{"formula": "bismuth(III) telluride", "sg": "R-3c, No. 167", "xc": "DD-RSH-CAM", "calculated band gap Eg [eV]": 0.68, "experiment": "Bi2Te3 (R-3m): band gap 0.15 eV (0 K)"}
{"formula": "full-Heusler SnCo2Sc", "case": "P = 15 GPa", "xc": "optB88-vdW+SOC", "DOS within ~0.2 eV of EF [states/eV per atom]": 0.388, "largest local spin magnetic moment μ_spin [Bohr magnetons]": 0.585, "maximum magnitude of the site-projected orbital moment [Bohr magnetons]": 0.024, "experiment": "SnCo2Sc (Fm-3m) at ambient pressure: ordered moment 0.55 μB (for Co, magnetization at 5 K)"}
{"formula": "GaCuRhCa2", "sg": "Imm2, No. 44", "xc": "PBEsol", "cell volume per atom [Å3/atom]": 20.0}
{"formula": "CaBaSbBr", "sg": "R-3m, No. 166", "xc": "r2SCAN", "cell volume per atom [Å3/atom]": 38.8}
{"formula": "Ta2SiP", "sg": "P4mm, No. 99", "case": "cell parameters taken from W2SiP", "xc": "r2SCAN", "ab-plane ρ × λ [10⁻¹⁶ Ω m²]": 9.833, "c-axis resistivity scaling figure of merit (ρ0λ) [10⁻¹⁶ Ω m²]": 25.35}
{"formula": "Y3CuSi2Al3", "sg": "P-62m, No. 189", "xc": "BLYP", "calculated band gap Eg [eV]": 0.00}
{"formula": "SnHf2S3Se3", "sg": "P3m1, No. 156", "case": "biaxially strained by -1.5% in the (0001) plane", "xc": "vdW-DF-C09", "cell volume per atom [Å3/atom]": 22.4}
{"formula": "ordered SrTe0.2Se0.8", "sg": "I4/mmm, No. 139", "case": "P = 1 GPa", "xc": "DD-RSH-CAM", "calculated direct band gap [eV]": 3.438}
{"formula": "MoFe3Si2", "sg": "P4/mmm", "case": "+0.8% uniaxial strain along [001]", "xc": "PBEsol", "cell volume per atom [Å3/atom]": 11.0}
{"formula": "Ca3SnTe4", "sg": "I-42m", "xc": "PBEsol", "bulk modulus [GPa]": 27}
{"formula": "Ba2P", "sg": "I4/mmm, No. 139", "xc": "HSE06", "stiffness matrix element C33 [GPa]": 78.94, "stiffness matrix element C44 [GPa]": 11.61, "Poisson's ratio (Hill)": 0.247, "polycrystalline longitudinal sound velocity [km s⁻¹]": 3.225, "transverse wave speed cT in a polycrystalline solid [km s⁻¹]": 1.870, "elastic Debye temperature θD [K]": 187.1}
{"formula": "PdSrSb", "sg": "P-6m2, No. 187", "case": "uniaxial strain ∥ [1-100]: +3%", "xc": "PET-OMAD-S (machine-learned potential)", "lowest zone-centre optic mode frequency (negative when imaginary) [cm⁻¹]": 75.38}
{"formula": "Be2FrBO3F2", "sg": "R32, No. 155", "case": "biaxially strained by +1% in the (0001) plane", "xc": "PBEsol", "static k value": 5.6}
{"formula": "lead metavanadate", "sg": "C222, No. 21", "xc": "HSE06", "cell volume per atom [Å3/atom]": 15.2}
{"formula": "Mn2GeSe4", "sg": "Cmmm, No. 65", "case": "cell parameters taken from Mn2SnSe4", "xc": "TM", "net magnetic moment μ [μB/atom]": 0.00}
{"formula": "Pt3WMg2", "sg": "P4/mmm, No. 123", "xc": "SOGGA", "DOS within ~0.2 eV of EF [states/eV per atom]": 0.364}
{"formula": "Sn2AgSc", "sg": "P4/mmm, No. 123", "xc": "HSE06", "remark": "doubtful: it includes the strain energy of another functional's geometry", "formation enthalpy [eV per atom]": -0.36}
{"formula": "Pd10ZnIn", "sg": "C2/m", "xc": "LDA", "DOS within ~0.4 eV of EF [states/eV per atom]": 1.058}
{"formula": "BiIrTi6", "sg": "Pm-3, No. 200", "xc": "PET-OMat-S (machine-learned potential)", "cell volume per atom [Å3/atom]": 17.1}
{"formula": "ZnVCaF6", "sg": "P312, No. 149", "case": "biaxially strained by +3.6% in the (0001) plane", "xc": "HSE06", "out-of-plane strain normal to (0001) [%]": -5.296}
{"formula": "MgHg4Se2Te3", "sg": "R3m", "xc": "PET-OMat-S (machine-learned potential)", "cell volume per atom [Å3/atom]": 34.0}
{"formula": "Be2KCsBr6", "sg": "Cm, No. 8", "case": "biaxially strained by -0.75% in the (100) plane", "xc": "PBEsol", "lowest zone-centre optic mode frequency (negative when imaginary) [cm⁻¹]": 13.00, "mean electronic dielectric constant ε∞": 3.001, "orientationally averaged refractive index in the long-wavelength limit": 1.732}
{"formula": "Ca3W2N6", "sg": "I4/mmm", "xc": "PBEsol", "DOS within ~0.4 eV of EF [states/eV per atom]": 0.094, "polycrystalline shear modulus in the Voigt-Reuss-Hill approximation [GPa]": 70.64, "polycrystalline Young's modulus (Hill) [GPa]": 183.2, "stiffness matrix element C11 [GPa]": 272.7, "stiffness matrix element C12 [GPa]": 150.5, "stiffness matrix element C13 [GPa]": 82.15}
{"formula": "NbTa5C3", "sg": "P3m1, No. 156", "xc": "PBEsol", "formation enthalpy [eV per atom]": -0.65}